| compound | space group | case | functional | remark | result | measured |
|---|---|---|---|---|---|---|
| hafnium zirconium niobium nitride Hf2ZrNb2N5 | R3m | ε_[11-20] = +3.6%, uniaxial | PET-OMAD-S (machine-learned potential) | - | average volume per atom 11.2 Å³ per atom | - |
| molybdenum tantalum nitride MoTaN2 | Pnnm | - | PET-MAD-S 1.6 (machine-learned potential) | - | E_f -0.84 eV atom⁻¹ | - |
| CsKAgGaCl6 | P42/mmc | - | PET-OMat-S (machine-learned potential) | - | B0 22 GPa | - |
| VSSe | - | two-dimensional crystal, in-plane strain: +0.5%, biaxial | PBE | - | magnetization M 0.33 μB/atom | - |
| intermetallic LiMgNdHg | F-43m | - | PET-OMat-S (machine-learned potential) | not the ground state | frequency of the lowest Γ-point optical mode (negative values denote imaginary frequencies) 84.50 cm-1 | - |
| CuAu-I ordered In0.5Ga0.5As | P-4m2 | under biaxial strain of -0.8% in the (001) plane | HSE06 | - | calculated band gap 0.70 eV | unstrained In0.5Ga0.5As (alloy, F-43m): band gap = 0.75 eV |
| 4H-SiC | - | under biaxial strain of -2.4% in the (0001) plane | PBEsol+D3(BJ) | - | strain-induced change in total energy 23.69 meV per atom; average in-plane normal stress (+ tensile, − compressive) -16.08 GPa | - |
| In | Fm-3m | - | PBEsol | - | average volume per atom 25.5 Å³ per atom | In (I4/mmm): volume = 25.49 Å³/atom (diffraction) |